Li2O (space group Fm-3m) (+1.2% biaxial strain in the (001) plane) was studied in PBE, where its volume equals 8.4 Å³/atom. Experimentally, unstrained Li2O (Fm-3m) has a volume of 8.23 Å³/atom (diffraction).
Within PBE, Al3GaN4 (space group Pm, No. 6) is found to have a volume of 10.9 Å³/atom.
In2GaAs3 (space group P3m1) was studied in GFN1-xTB (tight binding), where its volume equals 26.1 Å³/atom.
Ga4TeSe3 (space group P3m1, No. 156) was studied in PBE+D3(BJ), where its volume equals 25.9 Å³/atom.
TaVO5 (space group I4mm, No. 107) (under 6 GPa pressure) was studied in AM05, where its volume equals 16.4 Å³/atom. Experiment gives TaVO5 (Pnma) at ambient pressure a volume of 16.19 Å³/atom (diffraction).
Within MACE-MPA-0+D3(BJ) (machine-learned potential), LuBiAl2O6 (space group P4/mmm) (at 2.5 GPa) is found to have a volume of 10.1 Å³/atom.
Within PBEsol, Ti5NbN6 (space group C2/m) is found to have a volume of 9.5 Å³/atom.
Within PBEsol, L21 NbRu2Al is found to have a volume of 14.3 Å³/atom. In experiments on it, the volume is 14.43 Å³/atom (diffraction).
Ba2BiTaO6 (space group Pmm2, No. 25) was studied in PBEsol, where its volume equals 17.4 Å³/atom.
Ge5Si11 (space group Pm, No. 6) (+1% (010) biaxial strain) was studied in GFN1-xTB (tight binding), where its volume equals 23.0 Å³/atom.
SrTiO3 (strontium titanium trioxide) (space group Amm2, No. 38) was studied in r2SCAN, where its volume equals 12.0 Å³/atom. Experiment gives SrTiO3 (Pm-3m) a volume of 11.85 Å³/atom (diffraction).
Within SevenNet-l3i5 (machine-learned potential), Ni3Cu (space group I4/mmm, No. 139) is found to have a volume of 11.0 Å³/atom.
cubic zinc telluride was studied in PBE, where its volume equals 29.5 Å³/atom. As measured, ZnTe (F-43m) has a volume of 28.22 Å³/atom (diffraction).
Ga2AlBAs4 (space group P3m1, No. 156) was studied in PBEsol, where its volume equals 20.4 Å³/atom.
luzonite-type InGa3As4 was studied in GFN1-xTB (tight binding), where its volume equals 24.3 Å³/atom.
Within PET-OMat-S (machine-learned potential), Ti2IrPtSi4 (space group Pm, No. 6) is found to have a volume of 14.7 Å³/atom.
CSi3 (space group P3m1, No. 156) was studied in PBE, where its volume equals 14.8 Å³/atom.
Within PET-MAD-S 1.6 (machine-learned potential), In4P2AsSb (space group R3m, No. 160) (-0.8% (0001) biaxial strain) is found to have a volume of 28.2 Å³/atom.
Al3B5C (space group Amm2, No. 38) was studied in PET-MAD-S 1.6 (machine-learned potential), where its volume equals 8.3 Å³/atom.
Within LDA, LiSbS2 (space group Pmmm, No. 47) is found to have a volume of 21.7 Å³/atom.
Within AM05, PtFe2 (space group P-3m1, No. 164) is found to have a volume of 12.9 Å³/atom.
10H-zinc monosulfide (+2% (10-10) biaxial strain) was studied in PBE, where its volume equals 20.7 Å³/atom. In experiments on unstrained ZnS (10-layer polytype, P63mc), the volume is 19.76 Å³/atom (diffraction).
ZrTaC2 (space group R-3m) (+1.2% uniaxial strain along [0001]) was studied in PBEsol, where its volume equals 11.8 Å³/atom.
Within PBE, NiCu3 (space group Fm-3m, No. 225) is found to have a volume of 11.7 Å³/atom.